First-principles data

1. HfZrMoN₃ (hafnium zirconium molybdenum nitride) (space group #187): PBEsol (remark: without LO-TO splitting) highest zone-center phonon frequency 604 cm-1
2. CaPr₂S₃ (calcium praseodymium sulfide) (space group #164): HSE03 largest spin moment on one atom 2.012 μB
3. wurtzite MgSe (space group P63mc): PET-MAD-S 1.6 (machine-learned potential) mean lattice thermal conductivity at 300 K 22.48 W/(m K), lattice thermal conductivity across the c axis at 300 K 21.38 W/(m K), lattice thermal conductivity along the c axis at 300 K 24.70 W/(m K), mean lattice thermal conductivity at 300 K with a single isotope of each element 24.74 W/(m K)
4. Ru₃Ir intermetallic (space group #194): r2SCAN formation energy -0.06 eV/atom
5. Hf₂ZrN (hafnium zirconium nitride) (space group #65): HISS volume 17.7 Å³/atom
6. LaCo₄Al intermetallic (space group #65): r2SCAN net magnetic moment 1.02 μB/atom
7. Fe₃Ni₃Ga₂ intermetallic (space group #69): PBEsol (remark: doubtful: it relaxed to a cell whose proportions differ from the given one's by over 8%) net magnetic moment 1.01 μB/atom
8. ordered Mg₀.₇₅Zn₀.₂₅O (space group #187), pressurized to 1.5 GPa: LAK volume 11.1 Å³/atom
9. CdTl₂SiSe₄ (space group #121), lattice parameters set to MgTl₂SiSe₄ values: HSE06 calculated band gap 1.27 eV
10. SrCo2GeP (space group I4mm): r2SCAN resistivity from phonons at 300 K (in the basal plane) 22.30 μΩ cm, resistivity from phonons at 300 K (along c) 48.98 μΩ cm, electron-phonon coupling constant λ 0.277, electrons' mean free path at 300 K 7.130 nm
11. Al₅N₂P₂Sb (space group #160): PBEsol formation energy -0.42 eV/atom
12. MgZn₂As₂ (magnesium zinc arsenide) (space group #164): HSE06 calculated band gap 0.68 eV
13. tetragonal LaNbO₄: SOGGA volume 13.7 Å³/atom; vs expt.: LaNbO4 (C2/c): volume 13.85 Å³/atom (diffraction)
14. CsPtH₂ (cesium platinum hydride) (space group #63): PBEsol (remark: doubtful: the k-mesh, or the interpolation on it, may be too coarse) density of states within about 0.2 eV of the Fermi level 0.133 states/eV per atom
15. BaPd₂Cu₃ intermetallic (space group #191): PET-OMat-S (machine-learned potential) shear modulus (Hill average) 35.12 GPa, Young's modulus (Hill average) 92.39 GPa, elastic constant C11 113.0 GPa, elastic constant C12 56.77 GPa, elastic constant C13 66.21 GPa, elastic constant C33 161.1 GPa
16. MgRuSn2O6 (space group C2/m): HSE06 largest spin moment on one atom 0.855 μB